Simulation summary

| Formula | Space group | Case | Method | Remark | Result | measured |
|---|---|---|---|---|---|---|
| SiGeS3Se | P1 | - | BEEF-vdW | - | average volume per atom 30.3 Å3/atom | - |
| TiSnSSe3 | P3m1 | at 1.5 GPa | r2SCAN+rVV10 | without LO-TO splitting | highest Γ-point phonon frequency 321 cm^-1 | - |
| NbTe2Br2 | P-1 | +4.5% biaxial strain in the (001) plane | rVV10 | - | wavenumber of the lowest-lying optical phonon at the Brillouin zone centre (negative if imaginary) 47.76 cm^-1 | - |
| 1T-hafnium diselenide | - | - | rVV10 | without LO-TO splitting | highest Γ-point phonon frequency 206 cm^-1 | - |
| Ga2 O5 Sr2 | C2/m, no. 12 | - | r2SCAN meta-GGA | without LO-TO splitting | highest Γ-point phonon frequency 657 cm^-1 | - |
| Al5 In1 P6 | C222, no. 21 | - | GGA-PBEsol | doubtful | effective mass of electrons 0.33 mₑ | - |
| Al1 Hg1 Ir1 Ti1 | F-43m, no. 216 | - | r2SCAN meta-GGA | - | ΔHf -0.38 eV atom⁻¹ | - |
| Sc4Au4SnGe3 | P-43m | - | HSE12 | doubtful: it includes the strain energy of another functional's geometry | excess enthalpy over a mechanical mixture of F-43m ScAuSn and F-43m ScAuGe 11.64 meV atom⁻¹ | - |
| Co1 Nb3 | Fm-3m, no. 225 | - | DFT-LDA | - | compression modulus 214 GPa | - |
| Cs2BaH4 | I4/mmm | - | AFQMC | - | cohesive energy 2.168 eV atom⁻¹ | - |
| Al5 Pt1 Ti1 | P4/mmm, no. 123 | - | optB86b-vdW | - | average volume per atom 16.5 Å3/atom | - |
| Al3 Ga1 N4 | R3m, no. 160 | - | RS-DDH | - | theoretical min. direct gap 4.967 eV | Al0.75Ga0.25N (alloy, wurtzite, P63mc): band gap = 5.25 eV (film, 300 K, deep-UV photoluminescence) |
| Ba2 Mg1 Pd1 | R3m, no. 160 | - | GGA-PBEsol | - | ρ(300 K) 50.8 uOhm cm | - |
| Cd2Br3Cl3 | C2 | at 1.5 GPa | GGA-PBEsol | without LO-TO splitting | highest Γ-point phonon frequency 265 cm^-1 | - |
| Ca2 Mg1 O3 | P-3m1, no. 164 | - | HSE06 hybrid DFT | - | theoretical min. direct gap 5.931 eV | - |
| At6 F3 La1 Y2 | Cm, no. 8 | - | rVV10 | - | wavenumber of the lowest-lying optical phonon at the Brillouin zone centre (negative if imaginary) 47.99 cm^-1 | - |